Computed values

Calculations on CaScPt$_{2}$ (Amm2, #38) with SevenNet-l3i5 (machine-learned potential) yield a V/N of 21.0 Å³/atom.

In experiments on ZrSiS (P4/nmm), the volume is 16.86 Å³/atom (diffraction). Calculations on ZrSiS (P4/nmm, #129) with DFT-PBEsol yield a V/N of 16.6 Å³/atom.

Measurements on HfIr3 (Pm-3m) find a volume of 15.23 Å³/atom (diffraction). With DFT-PBEsol, we obtain for Cu3Au-type HfIr$_{3}$ a V/N of 15.1 Å³/atom.

With WC, we obtain for Sc$_{2}$Se$_{2}$Te (Immm, #71) a V/N of 25.8 Å³/atom.

Calculations on MgSc$_{2}$Se (R$\bar{3}$m, #166) with DFT-PBEsol yield a V/N of 22.3 Å³/atom.

With hybrid DFT (HSE06), we obtain for Sr$_{2}$Se$_{3}$ (I4$_{1}$md, #109) a V/N of 28.4 Å³/atom.

With SevenNet-0 (machine-learned potential), we obtain for InSbF$_{6}$ (C2/m, #12) a V/N of 19.5 Å³/atom.

Calculations on MgBe$_{5}$S$_{2}$Te$_{4}$ (P3m1, #156) with DFT-PBEsol yield a V/N of 20.9 Å³/atom.

With BEEF-vdW, we obtain for Ca$_{3}$Ag$_{2}$Cu (Cmmm, #65) a V/N of 25.7 Å³/atom.

With DFT (LDA), we obtain for CaNiPdSi$_{2}$ (I$\bar{4}$m2, #119) a V/N of 15.7 Å³/atom.

With PET-MAD-S 1.6 (machine-learned potential), we obtain for LiMgPtP (F$\bar{4}$3m, #216) a V/N of 14.2 Å³/atom.

Calculations on BaCd2 (Fd-3m) with SevenNet-0 (machine-learned potential) yield a V/N of 32.0 Å³/atom.